DFT results

TiW3Re4 [Im-3m]
functional: Meep, on r2SCAN
wire-grid polarizer extinction ratio at 365 nm: 44.6 dB
wire grid polarizer transmission (365 nm): 62 %

LiMoN2 [P63/mmc]
functional: G0W0@r2SCAN
G0W0 quasiparticle lifetime of electrons 2 eV above the Fermi level: 2.6 fs
G0W0 electron inelastic mean free path at 2 eV: 1.2 nm
G0W0 electron inelastic mean free path at 5 eV: 0.6 nm
quasihole lifetime at 2 eV from one-shot GW: 2.9 fs
hole λ_inel (2 eV, G₀W₀): 1.0 nm

InSn3GeTe5 [Cm]
functional: r2SCAN+rVV10
formation enthalpy: -0.24 eV per atom

NaLiCa4Sb2O2 [I4/mmm]
functional: r2SCAN+rVV10
formation enthalpy: -1.91 eV per atom

Y4As3Se [I4/mmm]
functional: r²SCAN
cell volume per atom: 24.4 Å³/atom

LaBi3Ge3Se3S9 [Cc]
functional: r²SCAN
elastic shear modulus: 20 GPa
modulus of elasticity in tension: 49 GPa

ScTiN2 [R-3m]
functional: phonons alone in r2SCAN, at 300 K
mean free path of conduction electrons at 300 K with the r2SCAN meta-GGA: 6.8 nm

copper antimony ditelluride (CuSbTe2) [Pnma], temperature: 600, bands: hse06, carriers: holes, doping: 19
functional: AMSET without the carriers' screening of phonons (r2SCAN's bands fitted to HSE06's, with spin-orbit coupling)
p-type carrier mobility at 600 K computed with AMSET: 15 cm²/(V s)
AMSET hole mobility along the second-best axis at 600 K: 16 cm²/(V s)
ratio of POP to total scattering rate for holes in the pristine crystal at T = 600 K: 91 %
inverse hole lifetime due to polar phonons in the impurity-free crystal at 600 K: 100.2 per ps
hole drift mobility μ computed using AMSET at a carrier density of 10¹⁹ cm⁻³ and 600 K: 15 cm²/(V s)
hole conductivity σ_p from AMSET (10¹⁹ holes/cm³, 600 K): 23 S/cm

Mg3NiO4 [Pm-3m]
functional: r2SCAN+U
K_0: 175 GPa

cupric oxide (CuO) [Pbam]
functional: r2SCAN+U
crystal density: 6.29 g/cc
decomposition energy (negative if stable): 23 meV atom⁻¹
expt.: CuO (tenorite, C2/c): density 6.5 g/cm³

LaMoO3 [Cmcm]
functional: r2SCAN+U
magnetization M: 0.00 μB per atom

Cu5Zn3FeS9 [P31m], wavelength: 555, thickness: 200
functional: r2SCAN, for the best-conducting or the mean polarisation
remark: above a zero of ε1 at 2.02 eV that is too damped to count
lowest plasmon energy ħω_p (highest-conductivity or averaged polarization): 18.56 eV

silver tetrabromomercurate (Ag2HgBr4) [Cmmm]
functional: r2SCAN+rVV10
calculated bandgap: 0.97 eV

InMoS3 [P312]
functional: rev-vdW-DF2
magnetization M: 0.00 μB per atom

CsMn2FeO6 [C2/m], (001) surface
functional: r2SCAN+U
remark: may be polar
surface energy γ: 0.89 J/m2

TiVC2 [Pmmn]
functional: r²SCAN
K_0: 292 GPa

PbBi6O12 [P-1], (120) surface
functional: r²SCAN
surface energy γ: 0.30 J/m2

InGa2Se4 [Imm2]
functional: r2SCAN+rVV10
formation enthalpy: -0.64 eV per atom

cubic BaZrO3 [Pm-3m]
functional: HSE
calculated smallest valence-to-conduction band separation at the same k-point: 4.98 eV
calculated energy gap including spin-orbit interaction: 4.68 eV
expt.: smallest direct gap 4.86 eV (cubic perovskite, UV-visible transmittance), band gap 4.74 eV (cubic perovskite, UV-visible transmittance)

Ge2TeSe [R-3m]
functional: G0W0@r2SCAN (with r2SCAN's spin-orbit coupling added)
calculated direct bandgap E_g,dir (G0W0 with SOC): 0.41 eV
calculated minimum direct gap minus fundamental gap from G0W0 with spin-orbit coupling: 0.00 eV

Mg3HgCd2Sb12 [C2], (40-1) surface
functional: r2SCAN+rVV10
surface energy γ: 0.45 J/m2

V2WO6 [P42/mnm]
functional: r2SCAN+U+rVV10
largest atom-resolved magnetic moment: 1.50 μB
μ_0M: 0.00 T
energy advantage of parallel spin alignment over the best alternative arrangement: -20 meV per magnetic atom
expt.: ordered moment 0.9 μB (for V, neutron powder diffraction)

Nb2ON2F [Cmmm]
functional: r2SCAN, from the optical spectrum
ω_p,intra: 4.61 eV

CuGa4 [I4/mmm]
functional: vdW-DF-cx
cell volume per atom: 16.8 Å³/atom